DFT results

At the SevenNet-0 (machine-learned potential) level, NiCoPd2O4 (space group P2/m) shows an atomic volume of 11.9 Å³/atom.
According to MACE-MPA-0+D3(BJ) (machine-learned potential), phenacite-type trigermanium tetranitride has an atomic volume of 12.5 Å³/atom.
At the rigid-ion Morse (force field) level, rutile tin(IV) oxide (-1.5% uniaxial strain along [001]) shows an atomic volume of 11.9 Å³/atom. In experiments on unstrained SnO2 (P42/mnm), the volume is 11.91 Å³/atom (diffraction).
According to MACE-MPA-0 (machine-learned potential), ordered Ga0.5Al0.5N (space group P3m1) (-1.5% uniaxial strain along [1-100]) has an atomic volume of 11.1 Å³/atom.
According to MACE-MPA-0 (machine-learned potential), AuYOSe (space group R3m) has an atomic volume of 19.9 Å³/atom.
According to DFT (r2SCAN), BiTh2N2 (space group I4/mmm) (at 2 GPa) has an atomic volume of 22.8 Å³/atom. When BiTh2N2 (I4/mmm) at ambient pressure is measured, the volume is 22.62 Å³/atom (diffraction).
According to DFT (PBEsol), Ti3SnO8 (space group Cmmm) has an atomic volume of 10.8 Å³/atom.
According to PET-OMAD-S (machine-learned potential), Ti4NbN5 (space group C2/m) (+1% uniaxial strain along [100]) has an atomic volume of 9.6 Å³/atom.
According to DFT (PBEsol), Ag2Li3F5 (space group Immm) has an atomic volume of 10.5 Å³/atom.
At the PET-OMat-S (machine-learned potential) level, ordered Si0.5Ge0.5 (space group I-4m2) shows an atomic volume of 17.4 Å³/atom.
According to PET-OMat-S+D3(BJ) (machine-learned potential), FeMgBaH6 (space group F-43m) has an atomic volume of 10.5 Å³/atom.
According to MACE-MPA-0 (machine-learned potential), CoPtB2 (space group Pmn21) has an atomic volume of 9.8 Å³/atom.
At the MACE-MPA-0 (machine-learned potential) level, ZnCaO2 (space group P3m1) (-1.5% biaxial strain in the (11-20) plane) shows an atomic volume of 15.0 Å³/atom.
According to EAM (force field), FeAg (space group R-3m) (-0.8% biaxial strain in the (10-10) plane) has an atomic volume of 14.8 Å³/atom.
According to PET-OMAD-S (machine-learned potential), cubic perovskite rubidium trifluorozincate has an atomic volume of 13.9 Å³/atom. Measurements on RbZnF3 (P63/mmc) find a volume of 14.50 Å³/atom (diffraction).
According to DFT (PBEsol), cubic BaTiO3 (space group Pm-3m) (-0.75% biaxial strain in the (001) plane) has an atomic volume of 12.5 Å³/atom. When unstrained BaTiO3 (Pm-3m) is measured, the volume is 12.89 Å³/atom (diffraction).